Compound	Space group	Case	Method	Remark	Result	observed
LaCuGa	Imm2	on the lattice of LaPdGa	HISS	-	calculated energy gap 0.00 eV	-
Ti₃HfIn₂	P4/mmm	-	PET-MAD-S 1.6 (machine-learned potential)	-	average volume per atom 19.5 Å3/atom	-
LaLuNSeF	C2/m	-	PET-MAD-S 1.6 (machine-learned potential)	-	θ_D from the mean sound velocity 257.5 K	-
MoSi2-type Ti₂Pd	-	-	rMS-RPBEl	-	enthalpy of formation -0.49 eV atom⁻¹	-
lanthanum tantalate	C2/m	-	HSE06	doubtful: it includes the strain energy of another functional's geometry	enthalpy of formation -3.31 eV atom⁻¹	-
h-BN-type magnesium oxide	-	external pressure of 2 GPa	PBEsol+D3	-	average volume per atom 10.8 Å3/atom	MgO (Fm-3m) at ambient pressure: volume 9.35 Å³/atom (300 K, diffraction)
Hf₄PtZn	Cmmm	-	MACE-MPA-0 (machine-learned potential)	-	lowest zone-center optical phonon frequency (negative if imaginary) 40.79 cm⁻¹	-
Sn₃Si₄C₃	R3m	ε_biax = +3% in the (0001) plane, all other strains zero	r2SCAN	-	average distance from each atom to its closest neighbor 2.090 Å; shortest bond length from Sn to its first coordination sphere 2.293 Å; longest Sn–X distance (X = first-shell neighbor) 2.851 Å	-
CaMg₂Cd₃	P4/mmm	-	r2SCAN	without LO-TO splitting	highest Γ-point phonon frequency 199 cm⁻¹	-
CrC	Fm-3m	-	r2SCAN+SOC	-	density of states within about 0.2 eV of the Fermi energy 0.473 states/eV per atom; maximum site-projected spin moment 2.180 Bohr magnetons; maximum on-site orbital magnetic moment (absolute value) 0.022 Bohr magnetons	-
Pb₅SnSe₃Te₃	P3m1	-	GFN1-xTB (tight binding)	without LO-TO splitting	highest Γ-point phonon frequency 191 cm⁻¹	-
Cd₅S₃SeTe	Imm2	-	LDA	doubtful	hole effective mass m_h* harmonically averaged over directions 0.214 m_0	-
BaAsF	Cmcm	(001) biaxial strain, ε = -1%	PBEsol	-	average volume per atom 22.8 Å3/atom	-
Ba3Mg3Sb2AsH3	R3	-	r2SCAN	-	average volume per atom 24.8 Å3/atom	-
Pb₄GeS₃Se₂	I4mm	-	PBEsol	doubtful: the gap is so narrow that the bands may be inverted	hole effective mass m_h* harmonically averaged over directions 0.221 m_0	-
Ga₂TeSe	P-6m2	-	rVV10	-	enthalpy of formation -0.42 eV atom⁻¹	-